Calculated properties

crystal; case; expt.; method; calculated smallest direct gap [eV]
wurtzite InAs; under uniaxial strain of -0.8% in the [0001] direction; InAs (wurtzite, P63mc): band gap = 0.44 eV (nanostructure, 300 K, polarized photocurrent spectroscopy); HSE06; 0.494